compound  symmetry  case  method  result  observed
fcc Ir  Fm-3m  neutral Ir vacancy  r2SCAN with the RPA's correction  energy of a vacancy of Ir with the RPA's correction 1.94 eV  -
Cu3SbS4  Pmn21  -  r2SCAN+rVV10  formation energy -0.3 eV per atom  Cu3SbS4 (I-42m): formation enthalpy = -248 kJ/mol (powder, 298 K, EMF)